Simulation summary

## PtTiS₂Te₂ (P3m1)
rVV10 results
volume: 23.9 Å³/atom

## PtNbS₃Se (P3m1)
r2SCAN+D3(BJ) results
volume: 19.5 Å³/atom

## half-Heusler PdScSb
vdW-DF-cx+U results
volume: 20.9 Å³/atom

## In2Ga3P3Bi2 (R3m)
rMS-RPBEl results
volume: 27.4 Å³/atom

## Al₂Si₂O₇ (C2/m)
SevenNet-l3i5 (machine-learned potential) results
volume: 10.0 Å³/atom

## ZnMoO₄ (zinc molybdate) (P2₁/c)
PET-OMAD-S (machine-learned potential) results
remark: doubtful: the cell may not be fully relaxed
volume: 26.0 Å³/atom
expt.: ZnMoO4 (P-1): volume = 14.27 Å³/atom (diffraction)

## CuCo₃NbTa (R3m), under biaxial strain of +3% in the (0001) plane
HSE06 hybrid DFT results
volume: 13.1 Å³/atom

## AlGa₅P₄As₂ (Pmm2)
PET-OMat-S (machine-learned potential) results
volume: 21.8 Å³/atom